Simulation summary

Experimentally, InBi (P4/nmm) has a volume of 29.88 Å³/atom (diffraction).
Q: What does r2SCAN give for InBi in Pmmn, no. 59?
A: The volume is 29.9 A^3/atom.

Q: What does PBE give for TaCoNiSi₂ in I-4m2, no. 119?
A: The volume is 12.8 A^3/atom.

Experimentally, PbTiO3 (P4mm) has a volume of 12.62 Å³/atom (298 K, diffraction).
Q: What does optB88-vdW+U give for cubic PbTiO₃ in Pm-3m, no. 221 (started as Pm-3m)?
A: The volume is 12.6 A^3/atom.

Experiment gives ZrMo2 (Fd-3m) a volume of 18.20 Å³/atom (diffraction).
Q: What does PBE give for cubic Laves phase ZrMo₂?
A: The volume is 18.4 A^3/atom.

Q: What does MACE-MPA-0 (machine-learned potential) give for HfRhGe in P-62m, no. 189 (+2% uniaxial strain along [0001])?
A: The volume is 16.7 A^3/atom.

Experiment gives ZnTe (P63mc) a volume of 27.59 Å³/atom (diffraction).
Task: estimate the LDA result for hexagonal ZnTe in P6₃mc, no. 186.
Answer: volume 27.0 A^3/atom

Q: What does PBE give for Li₂PtC₂ in P-3m1, no. 164 (+0.5% uniaxial strain along [11-20])?
A: The volume is 13.6 A^3/atom.

Q: What does LDA give for GeC in R-3m?
A: The volume is 12.1 A^3/atom.

Task: estimate the GFN1-xTB (tight binding) result for C5Si7 in Cm.
Answer: volume 13.6 A^3/atom

Task: estimate the LDA result for SnGe₃ in P-3m1, no. 164 (+0.8% biaxial strain in the (0001) plane).
Answer: volume 24.8 A^3/atom

When ZnCr2O4 (Fd-3m) is measured, the volume is 10.32 Å³/atom (298 K, diffraction).
Q: What does rigid-ion Morse (force field) give for ZnCr2O4 in I41/amd (remark: doubtful)?
A: The volume is 10.4 A^3/atom.

Q: What does PET-MAD-S 1.6 (machine-learned potential) give for HfTiNb2N4 in Pmm2?
A: The volume is 10.6 A^3/atom.

Q: What does PBE give for Nb₃VN₄ in P-6m2, no. 187?
A: The volume is 10.4 A^3/atom.

Task: estimate the PET-OMAD-S (machine-learned potential) result for Ga₂Al₄As₃Sb₃ in Cm, no. 8.
Answer: volume 25.7 A^3/atom

Q: What does PBE give for GeTiO₃ in P4mm, no. 99?
A: The volume is 13.3 A^3/atom.

Q: What does PBE give for Sr₂HfZrO₆ in Amm2, no. 38 (at 12 GPa)?
A: The volume is 13.4 A^3/atom.

Task: estimate the PBE result for NbTa₂Si₆ in C222, no. 21.
Answer: volume 14.7 A^3/atom

Q: What does PBE give for WGa₂B₂ in Imm2, no. 44?
A: The volume is 12.9 A^3/atom.

Q: What does PBE give for W₆C₅ in C2/m, no. 12?
A: The volume is 11.1 A^3/atom.

Q: What does rVV10 give for Pt₃S₄Se₂ in P-3m1, no. 164 (+1.5% biaxial strain in the (0001) plane)?
A: The volume is 20.2 A^3/atom.

When unstrained BiSCl (Pnma) is measured, the volume is 25.33 Å³/atom (diffraction).
Q: What does PBE+D3(BJ) give for demicheleite-(Cl) (BiSCl) (+1% biaxial strain in the (001) plane)?
A: The volume is 25.4 A^3/atom.

When Ir (Fm-3m) is measured, the volume is 14.15 Å³/atom (diffraction).
Q: What does vdW-DF give for Ir in Im-3m, no. 229?
A: The volume is 15.7 A^3/atom.

In the lab, In (I4/mmm) shows a volume of 26.02 Å³/atom (diffraction).
Q: What does LDA give for In in I41/amd?
A: The volume is 25.5 A^3/atom.

Q: What does EAM (force field) give for Co2FeAl in Fm-3m (+1% uniaxial strain along [001])?
A: The volume is 12.2 A^3/atom.

Task: estimate the PBEsol result for HfMoN₂ in P3m1, no. 156.
Answer: volume 10.7 A^3/atom

Task: estimate the PBEsol result for HTaS₃ in R3m, no. 160 (at 2 GPa).
Answer: volume 21.2 A^3/atom

Q: What does MACE-MPA-0 (machine-learned potential) give for FeIr₂Ni₄Ge in P4/mmm, no. 123 (-0.5% biaxial strain in the (100) plane)?
A: The volume is 12.3 A^3/atom.

Q: What does r²SCAN+SOC give for La₃Pb in Pm-3m, no. 221?
A: The volume is 32.6 A^3/atom.

Task: estimate the PBEsol result for Ga₂TeS in Ima2, no. 46.
Answer: volume 23.4 A^3/atom

Q: What does PBE give for SbTe₄ in P4/mcc, no. 124?
A: The volume is 33.6 A^3/atom.

Task: estimate the SevenNet-l3i5 (machine-learned potential) result for CsTlBr₃ in Fm-3m, no. 225.
Answer: volume 41.8 A^3/atom

Task: estimate the PBE+D3(BJ) result for MoW3S6Se2 in Cm (-0.8% uniaxial strain along [001]).
Answer: volume 17.9 A^3/atom